CaCuO2 (P4/mmm): theory against experiment

### Lattice constant c
| source | value | notes |
|---|---|---|
| DFT (r2SCAN) | 3.164 Å | calculated |
| DFT (PBE) | 3.203 Å | calculated |
| DFT (LDA) | 3.097 Å | calculated |
| DFT (PBEsol) | 3.15 Å | calculated |
| experiment | 3.16 Å | tetragonal |
| experiment | 3.177 Å | powder |

### Band gap
| source | value | notes |
|---|---|---|
| revPBE | 0.00 eV | calculated |
| HSEsol | 0.00 eV | calculated |
| hybrid DFT (HSE06) | 2.36 eV | calculated |
| vdW-DF2 | 0.00 eV | calculated |
| PBEsol+DMFT | 0.00 eV | calculated |
| DFT (r2SCAN) | 0.19 eV | calculated |
| DFT (PBEsol) | 0.00 eV | calculated |
| r2SCANh | 1.64 eV | calculated |
| PBE+D3 | 0.00 eV | calculated |
| r2SCAN+U | 0.85 eV | calculated |
| DFT (PBE) | 0.00 eV | calculated |
| MS-PBEl | 0.00 eV | calculated |
| DFT (LDA) | 0.00 eV | calculated |
| r2SCAN-L | 0.00 eV | calculated |
| experiment | 1.5 eV | - |

### Bulk modulus
| source | value | notes |
|---|---|---|
| r2SCAN+U | 136 GPa | calculated |
| MACE-MPA-0 (machine-learned potential) | 126.1 GPa | calculated |
| WC | 135.8 GPa | calculated |
| SevenNet-0 (machine-learned potential) | 114 GPa | calculated |
| r2SCAN+rVV10 | 141 GPa | calculated |
| CHGNet 0.3.0 (machine-learned potential) | 103 GPa | calculated |
| DFT (r2SCAN) | 137 GPa | calculated |
| DFT (PBE) | 118 GPa | calculated |
| PET-OMAD-S (machine-learned potential) | 130.2 GPa | calculated |
| DFT (PBEsol) | 134.5 GPa | calculated |
| r2SCAN+U+rVV10 | 140 GPa | calculated |
| PET-OMat-S (machine-learned potential) | 124.6 GPa | calculated |
| experiment | 96 GPa | - |